Computed values

1. orthorhombic RbCsSeO4 [Cmcm]: r2SCAN meta-GGA volume 21.7 Å³ per atom
2. t-zirconium oxide: r2SCAN meta-GGA volume 11.3 Å³ per atom [experimental value: volume = 11.16 Å³/atom (diffraction)]
3. TiGeSi [Cmcm]: r2SCAN meta-GGA volume 15.2 Å³ per atom
4. rhombohedral PdPbF6 [R-3m]: r2SCAN+rVV10 volume 13.1 Å³ per atom
5. trigonal WAlBiO6 [P312]: HSE06 hybrid DFT volume 12.2 Å³ per atom
6. orthorhombic CuHo2Sb4 [Pccm]: r2SCAN+rVV10 volume 24.4 Å³ per atom
7. trigonal Bi2Ca4Te3Cl2 [P-3m1]: optB86b-vdW volume 32.4 Å³ per atom
8. monoclinic Nb9CsSe18 [C2/m]: r2SCAN meta-GGA volume 33.5 Å³ per atom
9. orthorhombic CdAgCsS2 [Cmme]: r2SCAN+rVV10 volume 27.6 Å³ per atom
10. hexagonal SrBa2 [P6_222]: r2SCAN meta-GGA volume 63.0 Å³ per atom
11. TlSnBi [Imm2]: r2SCAN meta-GGA volume 31.4 Å³ per atom
12. monoclinic MoLi3F5 [Cm]: r2SCAN+U volume 11.4 Å³ per atom
13. trigonal magnesium nitride [P-3m1]: r2SCAN meta-GGA volume 11.5 Å³ per atom
14. Lu(NO2)Cl2 [Amm2]: rev-vdW-DF2 volume 19.9 Å³ per atom
15. tetragonal TiYO3Cl [P4/nmm]: r2SCAN meta-GGA volume 14.0 Å³ per atom
16. rhombohedral CdSb2S4 [R-3m]: r2SCAN+rVV10 volume 23.2 Å³ per atom
17. KHBr2 [I4/mcm]: r2SCAN+rVV10 volume 26.5 Å³ per atom
18. orthorhombic Pb2Cs2O3 [Pmmn]: r2SCAN+rVV10 volume 26.2 Å³ per atom
19. CdAu2O4 [I41/a]: r2SCAN meta-GGA volume 12.7 Å³ per atom
20. γ′-vanadia: r2SCAN meta-GGA volume 13.5 Å³ per atom [experimental value: V2O5 (Pmmn): volume = 12.65 Å³/atom (diffraction)]
21. hexagonal Os2La2I [P6_3/mmc]: r2SCAN+rVV10 volume 28.7 Å³ per atom
22. RbKTe2 [P-62m]: r2SCAN+rVV10 volume 44.4 Å³ per atom
23. cubic CdIrNaH6 [F-43m]: r2SCAN meta-GGA volume 9.3 Å³ per atom
24. trigonal Rb2SrTe2O6 [P-3]: r2SCAN meta-GGA volume 24.5 Å³ per atom
25. triclinic MoNiLi3O5 [P-1]: r2SCAN+U volume 9.1 Å³ per atom
26. monoclinic LaCCl [C2/m]: r2SCAN meta-GGA volume 24.2 Å³ per atom
27. rhombohedral SnP2S6 [R3]: r2SCAN+rVV10 volume 22.6 Å³ per atom
28. orthorhombic CoZr2Hf [Cmcm]: r2SCAN meta-GGA volume 19.6 Å³ per atom
29. monoclinic SnMgLi2Te4 [P2/m]: r2SCAN+rVV10 volume 26.2 Å³ per atom
30. rhombohedral MnLiP [R-3m]: r2SCAN meta-GGA volume 16.4 Å³ per atom
31. orthorhombic Lu2TeS2 [Immm]: r2SCAN meta-GGA volume 28.2 Å³ per atom
32. MgCo4BeSi2 [P4/mmm]: r2SCAN meta-GGA volume 10.4 Å³ per atom